{"compound": "B2 MgAu", "space_group": "Pm-3m", "method": "r²SCAN", "formation energy from the elements [eV per atom]": -0.61}
{"compound": "Si₃₉C₄₁", "space_group": "No. 81", "method": "HSE06", "mean atomic volume [Å³/atom]": 10.2}
{"compound": "AgIn8Ga7Al16O48", "space_group": "P2", "system": "no spin", "method": "HSE06", "formation energy from the elements [eV per atom]": -2.30}
{"compound": "Li₄Mg₂GeSi₃Te₄S₈", "space_group": "No. 1", "method": "HSE06", "computed energy band gap [eV]": 2.18}
{"compound": "ZnNiIn4Al4F30", "space_group": "P-1", "method": "r²SCAN+rVV10", "incompressibility [GPa]": 43}
{"compound": "ZnAlPS", "space_group": "No. 26", "method": "r²SCAN", "shear modulus of elasticity [GPa]": 42, "Young's modulus (Y) [GPa]": 108}
{"compound": "chalcopyrite magnesium silicon arsenide", "method": "HSE06", "mean atomic volume [Å³/atom]": 23.4}
{"compound": "HgCd4Te5", "space_group": "R3m", "method": "HSE06", "computed minimum direct band gap [eV]": 1.03, "computed energy gap including spin-orbit interaction [eV]": 0.73, "observed": "HgCd4Te5 (alloy, F-43m): band gap 1.05 eV (300 K, optical transmission)"}
{"compound": "CsLi2AlAs2", "space_group": "Ibam", "method": "HSE06", "computed minimum direct band gap [eV]": 2.13, "computed energy gap including spin-orbit interaction [eV]": 2.05}
{"compound": "TlSbO₄", "space_group": "No. 14", "method": "an optimally tuned hybrid (PBE-based, with a spin-orbit correction)", "computed optimally tuned hybrid-functional separation between the lowest direct gap and the fundamental gap [eV]": 0.10}
{"compound": "BaNdFeO₄", "space_group": "No. 62", "method": "r²SCAN+U", "remark": "4f moments left out", "magnetic moment [Bohr magnetons per atom]": 0.00}
{"compound": "CsSc3Te4", "space_group": "R-3m", "method": "r²SCAN+rVV10", "shear modulus of elasticity [GPa]": 25, "Young's modulus (Y) [GPa]": 63}